[r2SCAN meta-GGA] C11b NbSi2 [#139], (001) plane strained biaxially by +1%: cell volume per atom = 14.8 Å³/atom; vs experiment: unstrained NbSi2 (P6222): volume = 14.60 Å³/atom (diffraction)
[DFT-LDA] TaVN2 [#156]: DOS near EF (about ±0.2 eV) = 0.412 states/eV per atom, Fermi velocity averaged over the Fermi surface = 2.708 10⁵ m/s
[GGA-PBEsol] Fe2NiB [I-4], +1% biaxial strain in the (001) plane: cell volume per atom = 9.3 Å³/atom
[HSE06@PBE] NaH2P3O9 [#2]: computed direct band gap = 7.819 eV
[PET-OMat-S (machine-learned potential)] vacancy-ordered double perovskite Cs2SnCl6 [Fm-3m]: cell volume per atom = 34.6 Å³/atom; vs experiment: volume = 30.97 Å³/atom (diffraction)
[GGA-PBEsol] wurtzite InN [P63mc], +0.8% uniaxial strain along [0001]: strain energy Es = 0.460 meV/atom, uniaxial tensile stress (negative in compression) = 1.431 GPa
[DFT-LDA] In4SbAlN6 [#156]: DOS near EF (about ±0.4 eV) = 0.165 states/eV per atom
[GGA-PBEsol] ordered Hf0.5Zr0.5O2 [#166]: cell volume per atom = 10.7 Å³/atom
[GGA-PBEsol] corundum-type Ga2O3: cell volume per atom = 9.7 Å³/atom; vs experiment: Ga2O3 (C2/m): volume = 10.44 Å³/atom (273 K, diffraction)
[GGA-PBEsol] ordered Hf0.25Zr0.75N [#12], uniaxial [100] strain of -2.4%: DOS near EF (about ±0.4 eV) = 0.299 states/eV per atom, strain energy Es = 8.209 meV/atom, uniaxial tensile stress (negative in compression) = -9.493 GPa
[Stillinger-Weber (force field)] Zn2SSe [P3m1], +1% uniaxial strain along [11-20]: lowest zone-centre optic mode frequency (negative when imaginary) = 97.83 cm^-1
[DFT-LDA] CuSbBr4 [#10], at a pressure of 4 GPa: cell volume per atom = 24.1 Å³/atom
[PBEsol+D3] w-AlN: cell volume per atom = 10.4 Å³/atom; vs experiment: volume = 10.43 Å³/atom (diffraction)
[r2SCAN meta-GGA] Au2ZnSnTe4 [#121]: formation energy from the elements = -0.19 eV per atom
[PET-MAD-S 1.6 (machine-learned potential)] ordered Ge1.5Si1.5N4 [#146]: GH = 133.1 GPa, Young's modulus E in the Hill approximation = 337.8 GPa, elastic constant C11 = 458.3 GPa, elastic constant C12 = 153.7 GPa, elastic constant C13 = 117.0 GPa, elastic constant C33 = 503.7 GPa
[GFN1-xTB (tight binding)] Ti4NbN5 [#12], uniaxial [100] strain of +2%: cell volume per atom = 8.6 Å³/atom
[GGA-PBEsol] HfMoN2 [#123], same cell size and shape as HfZrN2: lowest zone-centre optic mode frequency (negative when imaginary) = -89.64 cm^-1
[PBE0@PBE] GeSb2SeTe3, sheet, +1% uniaxial strain along a shortest lattice vector: computed direct band gap = 1.776 eV
[r2SCAN meta-GGA] TaRuIrCo [#47]: cell volume per atom = 13.8 Å³/atom
[PBE+rVV10L] TiTe2, sheet: conduction band minimum below the vacuum level = 5.17 eV
[MACE-MPA-0 (machine-learned potential)] Sr2InTaO6 [#123]: GH = 73.89 GPa, Young's modulus E in the Hill approximation = 189.9 GPa, elastic constant C11 = 296.3 GPa, elastic constant C12 = 80.97 GPa, elastic constant C13 = 78.22 GPa, elastic constant C33 = 259.4 GPa
[GGA-PBE] lead-tin yellow type I (Pb2SnO4) [#135], (100) plane strained biaxially by +1.2%: cell volume per atom = 18.5 Å³/atom
[SevenNet-l3i5 (machine-learned potential)] Pb2SnNb3O9 [P4/mmm]: GH = 55.82 GPa, Young's modulus E in the Hill approximation = 150.8 GPa, elastic constant C11 = 304.8 GPa, elastic constant C12 = 101.5 GPa, elastic constant C13 = 101.1 GPa, elastic constant C33 = 303.6 GPa
[GGA-PBE] PrYAl4 [#216], (001) plane strained biaxially by -2% (remark: doubtful: the cells may be in different spin or electronic states, so their differences needn't come from the stated change): DOS near EF (about ±0.2 eV) = 1.623 states/eV per atom, spin polarization ratio near the Fermi energy = 59.81 %, largest on-site spin moment = 2.010 μ_B, strain energy Es = 6.967 meV/atom